Simulation summary

monoclinic ordered MgSnP0.5As1.5 in Pm; HSE12s (remark: doubtful: it includes the strain energy of another functional's geometry); energy relative to the C2 order: 41.65 meV/atom
CdNiO2 in Pmmm; r2SCAN (remark: doubtful); hole mass (harmonic mean over directions): 0.722 m_e
trigonal Pb3HfMn2O9 in P-3m1; rSCAN (remark: doubtful); electron effective mass: 0.69 m_e
orthorhombic CH4N2Se in P21212; HSE06+BSE; binding energy of the lowest direct exciton: 1.817 eV; energy of the lowest bright exciton: 3.536 eV
Ni2RhAl3 in P3m1; PBEsol; lowest optical phonon at the zone centre (negative if imaginary): 77.26 cm⁻¹
trigonal HfVS3Te in P3m1, +3% (0001) biaxial strain; LDA; magnetic moment: 0.19 μB/atom
orthorhombic ordered Cu2ZnSi0.5Ge0.5S4 in Amm2; LAK; hole mass (harmonic mean over directions): 0.608 m_e
trigonal Zr2Nb3CrN6 in P3m1, AFM stacking of FM (0001) layers; r2SCAN; volume: 10.9 Å³/atom
NaO2Cl in Cmcm; SevenNet-0 (machine-learned potential) (remark: doubtful: it relaxed to a cell whose proportions differ from the given one's by over 8%); bulk modulus: 24 GPa
Fe3Rh4Si in I4/mmm; r2SCAN; formation energy: -0.40 eV/atom
orthorhombic AgCNTe in Pnnm; r2SCAN; hole mass (harmonic mean over directions): 0.477 m_e; median energy of the optical transitions: 5.397 eV
monoclinic LiIn2Te3I in Cm; PET-OMAD-S (machine-learned potential); shear modulus (Hill average): 8.27 GPa; Young's modulus (Hill average): 21.14 GPa; Poisson's ratio (Hill average): 0.277; longitudinal speed of sound in a polycrystal: 2.307 km/s; transverse speed of sound in a polycrystal: 1.280 km/s; elastic Debye temperature: 129.7 K
orthorhombic Pb3MgS4 in Cmmm; r2SCAN (remark: doubtful: two programs disagree under PBEsol); extinction coefficient at 589 nm: 0.396
trigonal CoCu3Al6 in P3m1, uniaxial [1-100] strain of -1.5%; r2SCAN; density of states within about 0.2 eV of the Fermi level: 0.174 states/eV per atom; energy relative to the unstrained cell: 2.185 meV/atom; uniaxial stress, positive in tension: -3.292 GPa
Pb2Zr3O8 in C2/m; HSE06; computed band gap: 4.45 eV
tetragonal ordered Mg0.2Cd0.8Se in I-4; r2SCAN (remark: without LO-TO splitting); highest zone-center phonon: 278 cm-1
orthorhombic Ti5Ir6Cu in Immm; PBEsol+DMFT; largest lasting moment of a d shell in the paramagnet: 0.110 μB; largest instantaneous moment of a d shell: 1.561 μB; mass enhancement of the quasiparticles: 1.093
trigonal LaAuZnBi2 in P3m1; PBEsol; lowest optical phonon at the zone centre (negative if imaginary): 48.74 cm⁻¹
hexagonal TiCoGe in P-62m, uniaxial [0001] strain of -0.8%; PBEsol; magnetic moment: 0.07 μB/atom
orthorhombic silver antimony ditelluride in Amm2; PBEsol; volume: 26.6 Å³/atom [experiment: AgSbTe2 (P4/mmm): volume = 27.91 Å³/atom (293 K, diffraction)]
monoclinic Mg2VO3 in C2/m; HISS (remark: doubtful); hole mass (harmonic mean over directions): 2.679 m_e
tetragonal GaSnBi in I4mm, -1% (100) biaxial strain; optB88-vdW; density of states within about 0.2 eV of the Fermi level: 0.522 states/eV per atom; mean Fermi velocity: 10.63 10⁵ m/s
tetragonal magnesium dicarbide in P42/mnm, +3% (100) biaxial strain; HSE06; computed band gap: 3.98 eV
trigonal ZrSnPtS6 in P3m1; MS0 (remark: doubtful: it includes the strain energy of another functional's geometry); formation energy: -0.82 eV/atom